Simulation summary

Formula, Space group, expt., Functional, Formation energy from the elements [eV/atom]
Y2Mn3P2O2, Cmcm, -, r²SCAN+rVV10, -1.95
Mn4Co4N, P4/mmm, -, r2SCAN, -0.15
chromium beryllium carbide (CrBe₂C₂), "P6₃/mmc, #194", -, r2SCAN, -0.06
intermetallic Ca₂Ir₂Be, "C2/c, #15", -, r2SCAN, -0.44
intermetallic SmZn₂Al₂, "I4/mmm, #139", -, r2SCAN, -0.50
TlAu3I4, P-1, -, r2SCAN, -0.23
indium niobium sulfide (InNbS₂), "P6̄m2, #187", -, r2SCAN, -1.01
intermetallic Tb₅Pt₂Bi, "I4/mcm, #140", -, PBE, -0.92
bismuth scandium oxide (BiScO₃), "R3̄, #148", -, r2SCAN, -2.50
Li3Mn2(PO4)3, P21/c, -, r²SCAN+U, -2.45
lithium chromium chloride (Li₂CrCl₄), "C2/c, #15", -, r²SCAN+U, -1.76
BaTiO3, C2221, "BaTiO3 (P4mm): formation enthalpy = -1660 kJ/mol, or -3.441 eV/atom (298 K, Barin's thermochemical tables)", r2SCAN, -3.38
PrMgPt, P-62m, -, r2SCAN, -0.94
Sr2NiTeO6, P-1, -, r2SCAN, -2.14
NaFeH3, Pm-3m, -, PBEsol, -0.01
sodium copper iron oxide (NaCuFe₂O₄), "P2₁, #4", -, r2SCAN, -1.46